{"compound": "t-HfO2", "system": "(100) slab, d_slab = 5.3 Å", "method": "PBE", "theoretical lowest direct band-gap energy E_dir [eV]": 2.491, "experiment": "bulk HfO2 (phase not stated): smallest direct gap 5.9 eV"}
{"compound": "monoclinic AlTaO4", "space_group": "C2/m", "system": "(001) slab, d_slab = 12.4 Å", "method": "PBE0@PBE", "theoretical lowest direct band-gap energy E_dir [eV]": 6.577}
{"compound": "rock salt SrS", "system": "(110) slab, d_slab = 10.7 Å", "method": "PBE0@PBE", "theoretical lowest direct band-gap energy E_dir [eV]": 3.644, "experiment": "bulk SrS (NaCl type, Fm-3m): smallest direct gap 4.83 eV (single crystal, 2 K, direct gap at X point)"}
{"compound": "rhombohedral In2AsSb", "space_group": "R3m", "system": "(11-20) slab, d_slab = 8.9 Å", "method": "PBE+D3(BJ)", "theoretical lowest direct band-gap energy E_dir [eV]": 0.818, "experiment": "InAs0.50Sb0.50 (alloy, zinc blende, F-43m): band gap 0.11 eV (film, 5 K, magneto-infrared transmission)"}
{"compound": "zinc blende ZnO", "system": "(110) slab, d_slab = 6.4 Å", "method": "HSE06@PBE", "theoretical lowest direct band-gap energy E_dir [eV]": 3.001, "experiment": "bulk ZnO (zinc blende, F-43m): band gap 3.27 eV"}
{"compound": "Bi3SbTe6", "space_group": "Cm", "system": "sheet, 2 layers", "method": "HSE06@PBE", "theoretical lowest direct band-gap energy E_dir [eV]": 0.798}
{"compound": "BaLa2HfO6", "system": "(001) thin film, with a thickness of about 9 Å, orientation given in the ordered crystal's own axes", "method": "HSE06@PBE", "theoretical lowest direct band-gap energy E_dir [eV]": 4.386}
{"compound": "monoclinic Cd2ZnSSe2", "space_group": "Cm", "system": "(010) slab, d_slab = 8.4 Å", "method": "HSE06@PBE", "theoretical lowest direct band-gap energy E_dir [eV]": 2.428}
{"compound": "chalcopyrite AgInSe2", "space_group": "I-42d", "system": "(110) surface, 13.1 Å film", "method": "HSEsol", "theoretical lowest direct band-gap energy E_dir [eV]": 1.615, "experiment": "bulk AgInSe2 (chalcopyrite, I-42d): band gap 1.2 eV (298 K)"}
{"compound": "trigonal TiSi3C4", "space_group": "P3m1", "method": "PBEsol", "theoretical lowest direct band-gap energy E_dir [eV]": 1.331}
{"compound": "Sn2Pt2S3Se5", "space_group": "Pm", "system": "sheet, 2 layers", "method": "rVV10", "theoretical lowest direct band-gap energy E_dir [eV]": 1.030}
{"compound": "tetragonal GeSe2", "space_group": "I-42d", "system": "(110) slab, d_slab = 8.6 Å", "method": "HSE06@PBE", "theoretical lowest direct band-gap energy E_dir [eV]": 2.448, "experiment": "bulk GeSe2 (P21/c): band gap 2.5 eV (crystalline)"}